Computed values

- α-P4S3 (Pnma): PET-MAD (a learned potential that was trained on r2SCAN), at its own relaxed structure and not DFT's volume 27.3 Å³ per atom [experimental value: volume 24.29 Å³/atom (diffraction)]
- PrNi intermetallic (Cmcm, No. 63): vdW-DF-cx volume 21.4 Å³ per atom [experimental value: volume 22.06 Å³/atom (diffraction)]
- rock-salt SrO (Fm-3m): DFT (LDA) volume 16.2 Å³ per atom [experimental value: volume 17.19 Å³/atom (298 K, diffraction)]
- CsTbCdSe3 (Cmcm): B3LYP volume 34.6 Å³ per atom [experimental value: volume 31.23 Å³/atom (153 K, diffraction)]
- K2ReH9 (P-62m): DFT (r2SCAN) volume 12.0 Å³ per atom [experimental value: volume 12.23 Å³/atom (diffraction)]
- YbAs (ytterbium monoarsenide) (Fm-3m, No. 225): BEEF-vdW volume 25.4 Å³ per atom [experimental value: volume 23.12 Å³/atom (diffraction)]
- delta-AuSn (P63/mmc): r2SCAN0 volume 22.7 Å³ per atom [experimental value: volume 22.35 Å³/atom (diffraction)]
- tetragonal CsAuI3 perovskite: HSE06+D3 volume 39.4 Å³ per atom [experimental value: volume 41.49 Å³/atom (297 K, diffraction)]
- ThCr2Si2-type BaPd2As2 (I4/mmm): r2SCAN+D3 volume 20.8 Å³ per atom
- Ba4Ga4SnSe12 (P-421c): AM05 volume 29.1 Å³ per atom [experimental value: volume 28.69 Å³/atom (153 K, diffraction)]
- ZrSe3 (zirconium triselenide) (P21/m, No. 11): hybrid DFT (HSE06) volume 25.4 Å³ per atom [experimental value: volume 23.74 Å³/atom (diffraction)]
- β-germanium disulphide (P21/c, No. 14): DFT (PBEsol) volume 26.9 Å³ per atom [experimental value: volume 25.78 Å³/atom (diffraction)]
- low-barium disilicate: r2SCAN+rVV10 volume 14.8 Å³ per atom [experimental value: volume 15.05 Å³/atom (diffraction)]
- magnesite (magnesium carbonate): rev-vdW-DF2 volume 9.4 Å³ per atom [experimental value: volume 9.29 Å³/atom (diffraction)]
- orthorhombic potassium cyanide (Pmmn, No. 59): r2SCAN+D3 volume 22.1 Å³ per atom
- scheelite calcium wolframate: optB88-vdW volume 13.1 Å³ per atom [experimental value: volume 13.04 Å³/atom (298 K, diffraction)]
- FeB-type zirconium monosilicide: PBE0 volume 17.5 Å³ per atom [experimental value: volume 17.41 Å³/atom (diffraction)]
- spinel ZnCr2Se4: hybrid DFT (HSE06) volume 21.0 Å³ per atom
- chalcopyrite copper gallium ditelluride: AM05 volume 27.0 Å³ per atom
- hauerite (MnS2) (Pa-3): RPBE volume 19.1 Å³ per atom [experimental value: volume 18.76 Å³/atom (diffraction)]
- Eu2W3O12 (europium(III) tungstate) (C2/c, No. 15): r2SCAN+D3 volume 13.8 Å³ per atom [experimental value: volume 13.89 Å³/atom (diffraction)]
- gallium vanadium sulfide (GaV4S8) (F-43m, No. 216): BLYP volume 19.0 Å³ per atom [experimental value: volume 17.34 Å³/atom (diffraction)]
- V2AlC MAX phase (P63/mmc): r2SCAN+D4 volume 11.7 Å³ per atom
- A15 niobium-three-tin: LAK volume 19.5 Å³ per atom [experimental value: volume 18.42 Å³/atom (diffraction)]
- rock salt yttrium monoantimonide: rVV10 volume 30.5 Å³ per atom [experimental value: volume 29.28 Å³/atom (diffraction)]
- LaPt intermetallic (Cmcm, No. 63): r2SCAN+D4 volume 25.1 Å³ per atom
- InSb (indium monoantimonide): PET-OMATPES (a learned potential that was trained on r2SCAN), at its own relaxed structure and not DFT's volume 35.2 Å³ per atom [experimental value: volume 33.85 Å³/atom (diffraction)]
- argyrodite-type Ag8SiS6 (Pna21, No. 33): PBE0 volume 20.2 Å³ per atom [experimental value: volume 19.59 Å³/atom (diffraction)]
- L21 Mn2VGa: r2SCAN0 volume 15.3 Å³ per atom [experimental value: volume 14.15 Å³/atom (diffraction)]
- Zr5Sn3 intermetallic (P63/mcm, No. 193): hybrid DFT (HSE06) volume 22.5 Å³ per atom
- Ca5(PO4)3F (P63/m): revPBE+D3 volume 12.6 Å³ per atom [experimental value: volume 12.47 Å³/atom (diffraction)]
- CeSi (cerium monosilicide) (Pnma, No. 62): AM05 volume 22.2 Å³ per atom [experimental value: volume 24.42 Å³/atom (diffraction)]